DFT results

We ran r2SCAN on the (001) surface of CaScGe (P4/nmm) and found that its surface energy is 0.6 J m⁻².

In experiments on ScRu (Pm-3m), the density is 7.4 g/cm³ (B2). When B2 ScRu (Pm-3m) is calculated with r2SCAN, the density ρ is 7.45 g cm⁻³, the signed distance to the hull of all other phases (positive above) is -34 meV per atom, the atomisation energy per atom is 5.72 eV atom⁻¹ and the N(E_F) is 0.76 per eV per atom.

We ran r2SCAN on Ti19N21 (Cm) and found that its shear modulus G is 174 GPa and its E is 429 GPa.

In experiments on LaSCl (Pbcm), the volume is 28.01 Å³/atom (diffraction). When lanthanum sulfochloride (LaSCl) (P4/nmm) is calculated with r2SCAN, the volume per atom is 27 Å³ per atom.

We ran r2SCAN+rVV10 on Ca2YAgAsBr5 (R-3m) and found that its magnetic moment per atom is 0.0 μ_B/atom.

We ran r2SCAN on MnFeSn4 (P4/m) and found that its ΔE_f is 0.1 eV atom⁻¹.

When Pr2Y3Pt3 (P-421c) is calculated with r2SCAN, the volume per atom is 26 Å³ per atom.

We ran r2SCAN on a (111)-oriented BeZnGe2As4 surface (P-42c) and found that its surface energy is 0.9 J m⁻².